According to r²SCAN, Cs2LiRhCl6 (space group P-3m1) has a volume of 27.3 Å³ per atom.

At the HSE06 level, LaScN2 (space group Cmmm) shows a calculated E_g (direct) of 0.299 eV.

At the r²SCAN level, Ca2WS5 (space group C2) shows a ρ_calc of 3.323 g cm⁻³, an average nearest-neighbor distance of 2.403 angstrom, an a of 12.01 angstrom, a unit cell dimension b of 5.632 angstrom, a lattice parameter c of 7.778 angstrom and an angle β between the conventional lattice vectors a and c of 126.3 degrees.

According to r²SCAN+rVV10, ordered Sr0.5Ca0.5Al2O4 (space group Pm) has a formation energy per atom of -3.35 eV atom⁻¹.

According to HSE12s, TiW3Si8 (space group Pmmm) has a calculated band gap of 0.00 eV.

According to HSE06+D3, GaAlTe2 (space group P-6m2) has a volume of 31.3 Å³ per atom.

At the PET-MAD-S 1.6+D3(BJ) (machine-learned potential) level, CsRb2MgBr5 (space group Immm) shows a frequency of the lowest Γ-point optical mode (negative values denote imaginary frequencies) of 35.96 cm^-1.

At the r²SCAN+D3(BJ) level, CsKNaLiTe2 (space group Pmm2) shows an ε(0) of 9.2.

At the r²SCAN level, LaHfSbO6 (space group P312) shows a ρ_calc of 6.843 g cm⁻³, an average nearest-neighbor distance of 2.056 angstrom, an a of 5.394 angstrom, a lattice parameter c of 5.153 angstrom and a ⟨d_NN⟩ (Hf site, 6-fold coordination) of 2.086 angstrom.

At the PET-OMAD-S (machine-learned potential) level, Ba2OTe (space group P4/nmm) shows a volume of 31.3 Å³ per atom. As measured, it has a volume of 31.49 Å³/atom (200 K, diffraction).

At the rVV10 level, H2HgNCl (space group Pmma) (remark: without LO-TO splitting) shows a highest optical phonon frequency at Γ of 3237 cm^-1.

At the PBEsol level, Sr2Mg3O5 (space group Immm) (-0.8% uniaxial strain along [001]) shows a volume of 12.8 Å³ per atom.

At the HSE03+SOC level, Sc2CuAl3 (space group R-3m) shows an electronic DOS in a window of about ±0.2 eV centered on the Fermi energy of 0.589 states/eV per atom.

At the mTASK level, BaCdOTe (space group P6_3mc) shows a CBM effective mass of 0.26 m_0.

At the PBEsol level, K2TiF6 (space group Fm-3m) shows a calculated E_g (direct) of 5.071 eV.

According to r²SCAN, GdCuMnGe2 (space group I-4m2) (-1.2% (100) biaxial strain) has a total magnetic moment per atom of 2.17 μ_B/atom.

At the MACE-MPA-0 (machine-learned potential) level, BaLaZn3In (space group P3m1) (remark: without LO-TO splitting) shows a highest optical phonon frequency at Γ of 150 cm^-1.

According to vdW-DF-cx, SrMgAu2Sn2 (space group P-3m1) has a formation energy per atom of -0.56 eV atom⁻¹.

At the r²SCAN level, Ga4Al2BAs7 (space group R3m) (at the lattice parameters of Ga4Al2BP7) shows an average nearest-neighbor distance of 2.284 angstrom and an average first-shell bond length around the As site of 2.316 angstrom.

At the LDA (VWN) level, AgSn (space group Pmma) shows an electronic DOS in a window of about ±0.2 eV centered on the Fermi energy of 0.318 states/eV per atom and an avg. Fermi velocity v_F of 10.78 10⁵ m/s.

At the r²SCAN level, Ti3Ru (space group Cmcm) shows a volume of 15.6 Å³ per atom.

At the HSE06 level, TaRuAgNi (space group Pmmm) (remark: doubtful: it includes the strain energy of another functional's geometry) shows a formation energy per atom of -0.02 eV atom⁻¹.

According to PBEsol, HfSiO4 (space group I4_1/amd) (+1% (100) biaxial strain) has a calculated E_g (direct) of 5.668 eV.

According to Stillinger-Weber (force field), ordered CdS0.5Se0.5 (space group P-4m2) (+1.5% (110) biaxial strain) has a volume of 26.7 Å³ per atom.